r2SCAN+D3(BJ) predicts that a neutral Sn-on-S antisite (next to 3 Ta) in TaSnS4 (P-3m1) (24-atom cell) has an electronic DOS in a window of about ±0.4 eV centered on the Fermi energy of 0.300 states/eV per atom.
PBEsol predicts that selenium at the phosphorus position (site 2 of 2) in B5P3As2 (Imm2) (1 out of 9) has a substitution energy of 2.22 eV.
PET-MAD-S 1.6 (machine-learned potential) gives Ga5AlN3As3 (Pm) a S-wave velocity of the polycrystalline material of 3.230 km s⁻¹ and a Debye temperature from elastic wave velocities of 421.8 K.
HSE06@PBE predicts that a sheet of monoclinic GaTe (C2/m) (thickness 1 layer) (remark: doubtful: the k-mesh, or the interpolation on it, may be too coarse) has a calculated direct gap Eg,dir of 1.767 eV. Experiment gives GaTe (C2/m) a band gap of 1.67 eV (nanostructure, 4 layers, room-temperature photoluminescence peak).
PBE gives bismuth at the sulfur position (next to 3 Rh) in a sheet of SbRhS4 (4.17% Bi doping) (remark: doubtful) a vacuum work function of 5.44 eV.
r2SCAN+rVV10 predicts that the (001) facet of Ti2VN3 (I4/mmm) (film thickness 12.5 Å) has a calculated E_gap of 0.00 eV.
PBEsol gives InGaAlSb3 (Imm2) a formation enthalpy of -0.08 eV per atom.
PET-OMAD-S (machine-learned potential) gives a neutral C vacancy in Hf2CN (R-3m) (32-atom cell, from the pure elements) an E_f of 2.07 eV.
SevenNet-0 (machine-learned potential) predicts that CsMgBr3 (R-3m) has an arithmetic mean of the Voigt and Reuss shear moduli of 7.35 GPa, a Hill Young's modulus EH of 19.13 GPa, an elastic stiffness constant C11 of 25.68 GPa, an elastic stiffness constant C12 of 11.16 GPa, an elastic stiffness constant C13 of 8.43 GPa and an elastic stiffness constant C33 of 38.26 GPa.
PBEsol predicts that a neutral V vacancy in C15 TaV2 (Fd-3m) (24-atom cell, Ta-rich) has an E_f of 2.57 eV.
PBE gives the (010) surface of Ta3CN2 (Amm2) (9.2 Å film) a vacuum work function of 4.45 eV.
HSE06@PBE predicts that the (001) surface of rutile SnO2 (P42/mnm) (6.4 Å film) has a calculated E_gap of 2.44 eV. As measured, bulk SnO2 (P42/mnm) has a band gap of 3.6 eV (300 K, optical).
PBE gives KNa3H4 (Pm-3m) a Debye temperature from elastic wave velocities of 429.7 K.
PBEsol gives the (11-20) facet of MgGeN2 (R3m) (film thickness 4.8 Å) a VBM depth below vacuum of 5.16 eV.
SevenNet-0 (machine-learned potential) predicts that InAlO3 (R3) has a bulk modulus of 145 GPa.
PBE gives lithium at the zinc position in Ag6ZnSi (Pmm2) (1 out of 4) a substitution energy of -0.80 eV.
PBEsol predicts that Cd5S2SeTe2 (R3m) has an a of 4.347 Å, a cell parameter along the c axis of 53.40 Å, a theoretical density of 5.476 g/cm^3, an average distance from each atom to its closest neighbor of 2.625 Å and a smallest interatomic separation of 2.531 Å.
PET-MAD-S 1.6 (machine-learned potential) predicts that WRuO4 (Cmmm) has a lowest optical-branch frequency at the BZ center (negative for an imaginary mode) of 128.1 1/cm.
PBE gives the (100) facet of IrCuAl4 (I422) (film thickness 9.1 Å) a surface energy γ of 1.44 J/m2.
HSE06 gives the (11-20) facet of LiSbTe2 (R-3m) (film thickness 8.5 Å) a calculated E_gap of 1.06 eV.
PBE0 predicts that Ga2AlP2Sb (Imm2) (-2.25% biaxial strain in the (001) plane, {001} in the parent tetragonal cell) has a calculated largest energy gap near the Fermi level of 2.058 eV and a calculated energy gap between occupied and unoccupied states of 2.058 eV.
PBE gives the (110) facet of RuCoAl2 (P4/mmm) (film thickness 6.2 Å) a vacuum work function of 4.79 eV.
PBEsol gives CsRbZrF6 (P3m1) a S-wave velocity of the polycrystalline material of 1.610 km s⁻¹ and a Debye temperature from elastic wave velocities of 203.1 K.
vdW-DF2 gives N substituting for O (next to 2 Ta) in TaNbO5 (Pm) (1 in 20) a calculated largest energy gap near the Fermi level of 0.795 eV and a calculated energy gap between occupied and unoccupied states of 0.795 eV.